Formula  Symmetry  System  Functional  Remark  Result  measured
(0001)-oriented alpha-gallium(III) oxide surface  R-3c, #167  4.5 Å thick film  CHGNet 0.3.0+D3(BJ) (machine-learned potential)  -  surface energy 0.90 J/m²  -
trigonal MoWSe2Te2  P3m1, #156  neutral Mo_{Te} center (next to 3 Mo), 24-atom supercell  HSE  doubtful  theoretical widest DOS gap near the Fermi level E_F 0.594 eV  -
(100)-oriented monoclinic NbTi5N6 surface  C2/m, #12  9.0 Å thick film  PET-OMAD-S (machine-learned potential)  -  surface energy 2.80 J/m²  -
tetragonal BaTeS2  P-42_1m, #113  -  GGA-PBE  -  formation energy -1.07 eV atom⁻¹  -
FeNi3  -  (111)-oriented slab, around 8 angstroms thick, outermost nickel swapped out for platinum  revPBE  doubtful  spin polarization P close to the Fermi level -50.01 %  -
(100)-oriented orthorhombic WTaN2 surface  Pmn2_1, #31  4.6 Å thick film  GGA-PBEsol  -  DOS near E_F (about ±0.2 eV) 0.331 states/eV per atom  -
monoclinic HfZrO4 (HZO)  P2_1, #4  (100) facet, 5.0 Å thick film  GGA-PBEsol  -  ionisation energy 7.36 eV  -
orthorhombic NbTaN2  Pmm2, #25  O_{N} center (site 2 of 4), 1/12 substitution  GGA-PBEsol  -  substitutional energy -0.54 eV  -
monoclinic GaAl3P4  Pm, #6  -  r²SCAN  -  θ_D from elastic constants 520.7 K  -
cubic Cd3MgO4  P-43m, #215  Y_{Cd} center, 8.33% Y-doped  GGA-PBE  -  theoretical widest DOS gap near the Fermi level E_F 0.530 eV; theoretical ε(lowest unoccupied) − ε(highest occupied) 0.000 eV  -
hexagonal ZrSe2 (zirconium diselenide)  P6_3/mmc, #194  ultrathin sheet, 3-layer slab  GGA-PBE  doubtful: the gap is so narrow that the bands may be crossed or inverted  theoretical bandgap energy 0.09 eV  ZrSe2 (P-3m1): band gap 1.1 eV (film, doped, 1 layer, 300 K, ARPES)
cubic Al4Y3LaO12  Im-3m, #229  -  r2SCAN+D3(BJ)-ATM  -  cell volume per atom 10.1 Å³ per atom  -
rhombohedral ZnMnPCl  R3m, #160  ultrathin sheet, 1-layer  PBE+D3(BJ)  not the ground state  nearest-neighbor distance averaged over all atoms 2.357 Å; thickness between the outermost atoms 3.464 Å; cell length a 3.956 Å  -
(100)-oriented tetragonal SbVO4 surface  I-4m2, #119  3.9 Å thick film  LDA+U  -  E_vac − E_CBM 4.10 eV  -
monoclinic NbTiHfN3  C2, #5  -  GGA-PBEsol  -  DOS near E_F (about ±0.4 eV) 0.372 states/eV per atom  -
tetragonal NiCo2Fe3  P4/mmm, #123  -  LAK  -  total magnetic moment per atom 2.27 μB per atom  -